Ba2BiSbO6 in R-3, No. 148 by vdW-DF-C09 → volume 15.9 Å³ per atom [measured: volume = 15.66 Å³/atom (diffraction)]
MgFeO2 in R-3m, No. 166, +1% uniaxial strain along [1-100] by optB86b-vdW → net moment 1.00 μB per atom
B2 NiZr by PBE → volume 16.6 Å³ per atom [measured: NiZr (Cmcm): volume = 16.65 Å³/atom (diffraction)]
ordered InP0.6As0.4 in R3m, No. 160, +1.2% biaxial strain in the (0001) plane by GFN1-xTB (tight binding) → energy relative to the unstrained cell 2.477 meV/atom, mean in-plane stress, positive in tension 1.219 GPa
Ga3P2As in P3m1, No. 156, -0.8% biaxial strain in the (0001) plane by PBEsol → hole mass (harmonic mean over directions) 0.171 m_e, energy relative to the unstrained cell 1.670 meV/atom, mean in-plane stress, positive in tension -1.498 GPa
CuNi3Zn4 in I4/mmm, No. 139, +1.6% biaxial strain in the (001) plane, other dimensions held by r²SCAN → mean distance to the nearest neighbour 2.540 Å, shortest distance from Cu to its first shell of neighbours 2.540 Å, longest distance from Cu to its first shell of neighbours 2.697 Å
MnW2Si in Fm-3m, No. 225 by MACE-MPA-0 (machine-learned potential) (remark: not the ground state) → lowest optical phonon at the zone centre (negative if imaginary) -110.6 cm⁻¹
ordered GeS0.5Se0.25Te0.25 in Pm, No. 6 by GW (G0W0 from PBE) → calculated band gap 0.91 eV
simple cubic Bi in Pm-3m, No. 221, at 0.5 GPa by PBE → bulk modulus 48 GPa [measured: Bi (R-3m) at ambient pressure: bulk modulus = 31.5 GPa (300 K)]
PtTe2 in P-3m1, No. 164 by PBE+D3(BJ) → lowest optical phonon at the zone centre (negative if imaginary) 103.2 cm⁻¹
ordered Mg0.375Zn0.625O in C2, No. 5 by MACE-MPA-0 (machine-learned potential) → energy of formation -2.00 eV per atom
Zr2Ti2Hf3Si5 in C2, No. 5 by r²SCAN → density of states within about 0.4 eV of the Fermi level 0.618 states/eV per atom